DFT results

GFN1-xTB (tight binding) run on rock-salt TiC in Fm-3m finished: volume = 9.8 A^3/atom [expt.: volume = 10.13 Å³/atom (diffraction)]